DFT results

MgHg<sub>3</sub>ZnTe<sub>5</sub> in #44 (-1.5% biaxial strain in the (100) plane) was studied in PET-OMAD-S (machine-learned potential), where its E<sub>strained</sub> − E<sub>unstrained</sub> equals 2.898 meV per atom and its average in-plane normal stress (+ tensile, − compressive) equals -0.941 GPa.
SrTiO3 in Amm2 was studied in PBE+U (remark: doubtful), where its volume per atom equals 12.4 A^3/atom. As measured, SrTiO3 (Pm-3m) has a volume of 11.91 Å³/atom (diffraction).
Sr<sub>3</sub>Hf<sub>2</sub>ZrO<sub>9</sub> in #123 was studied in SevenNet-l3i5 (machine-learned potential), where its volume per atom equals 14.4 A^3/atom.
InGaAl₂O₆ in Cm (-1% uniaxial strain along [100]) was studied in PBE (remark: doubtful), where its hole effective mass m<sub>h</sub>* harmonically averaged over directions equals 4.463 mₑ.
Within PBEsol, HfZrO<sub>4</sub> in #14 (+3% biaxial strain in the (001) plane) is found to have a calculated direct band gap of 3.510 eV.
PbSnO3 in I4/m (-2% biaxial strain in the (001) plane) was studied in SevenNet-l3i5 (machine-learned potential), where its volume per atom equals 17.5 A^3/atom. Experimentally, unstrained PbSnO3 (Fd-3m) has a volume of 15.39 Å³/atom (diffraction).
Within PBE, HfNF in #216 (-1.2% uniaxial strain along [111]) is found to have an E<sub>strained</sub> − E<sub>unstrained</sub> of 0.504 meV per atom and a stress along the uniaxial loading direction (positive for tension) of -1.147 GPa.
BAs in P63mc (on the lattice of BP) was studied in PBEsol, where its average nearest-neighbor distance equals 1.955 Å and its average distance from the As site to its 4 nearest neighbors equals 1.958 Å.
BaCaSn<sub>2</sub>O<sub>6</sub> in #38 was studied in rigid-ion Morse (force field), where its softest optical mode frequency at q = 0 (negative if unstable) equals 52.62 cm^-1.
LiLaZn<sub>4</sub>Ge<sub>4</sub> in #99 (on the lattice of LiLaAu4Ge4) was studied in PBEsol, where its density of states within about 0.2 eV of the Fermi energy equals 0.219 states/eV per atom.
Within PBE, CdHgSe<sub>2</sub> in #115 (-0.5% biaxial strain in the (001) plane) is found to have a lattice parameter a of 4.391 Å, a c of 6.260 Å, a calculated density of 6.479 g/cm^3, an average nearest-neighbor distance of 2.690 Å, a minimum first-shell coordination distance d<sub>min</sub> of Se of 2.684 Å and a largest Se–ligand distance in the first coordination shell of 2.709 Å.
Within PBEsol, Ru is found to have a density of states within about 0.2 eV of the Fermi energy of 0.749 states/eV per atom.
In<sub>5</sub>AlAs<sub>6</sub> in #8 (+3% uniaxial strain along [100], other dimensions held) was studied in revPBE+D3(BJ), where its calculated band gap E<sub>g</sub> equals 0.00 eV.
HfW<sub>3</sub>Mo<sub>2</sub>N<sub>6</sub> in #12 (-2.4% biaxial strain in the (001) plane) was studied in PBE, where its density of states within about 0.4 eV of the Fermi energy equals 0.377 states/eV per atom, its E<sub>strained</sub> − E<sub>unstrained</sub> equals 27.93 meV per atom and its average in-plane normal stress (+ tensile, − compressive) equals -18.00 GPa.
Sr<sub>2</sub>TiRuO<sub>6</sub> in #87 was studied in PBE, where its lattice parameter a equals 5.573 Å, its c equals 7.921 Å, its calculated density equals 5.673 g/cm^3, its average nearest-neighbor distance equals 2.111 Å, its minimum first-shell coordination distance d<sub>min</sub> of O equals 1.967 Å and its largest O–ligand distance in the first coordination shell equals 1.991 Å.
Within SevenNet-0+D3(BJ) (machine-learned potential), β-cristobalite SiO2 in I-42d (+0.5% biaxial strain in the (001) plane) is found to have an E<sub>strained</sub> − E<sub>unstrained</sub> of 0.073 meV per atom and an average in-plane normal stress (+ tensile, − compressive) of 0.164 GPa.
Within PBEsol, In<sub>2</sub>AlSb<sub>2</sub>As in #156 (+1.2% biaxial strain in the (0001) plane) is found to have a volume per atom of 30.9 A^3/atom.
TaMoN in #160 was studied in PBE, where its bulk modulus equals 282 GPa.
TiCoGa5 in P4/mmm (+2% uniaxial strain along [001]) was studied in PBE, where its volume per atom equals 15.6 A^3/atom.
Within r2SCAN, bcc Ag (remark: doubtful) is found to have an energy relative to fcc of 24.77 meV per atom.
Within SCAN, NaAuH<sub>2</sub>O<sub>2</sub> in #6 (at 4 GPa) is found to have a density of states within about 0.2 eV of the Fermi energy of 0.112 states/eV per atom.
CuAlSSe in #25 was studied in PBEsol, where its CBM effective mass equals 0.17 mₑ.
Within PBE, CoNiCu in P3m1 (-2.4% uniaxial strain along [11-20], other dimensions held) is found to have a density of states within about 0.2 eV of the Fermi energy of 1.085 states/eV per atom, an avg. Fermi velocity v<sub>F</sub> of 2.986 10⁵ m/s, a spin polarization near E<sub>F</sub> of -68.38 %, a maximum local spin moment of 1.634 Bohr magnetons and a stress along the uniaxial loading direction (positive for tension) of -8.402 GPa.
Within PBE, Hf2ZrSiO8 in Cm (on the lattice of Hf2ZrTiO8) is found to have a calculated band gap E<sub>g</sub> of 3.16 eV.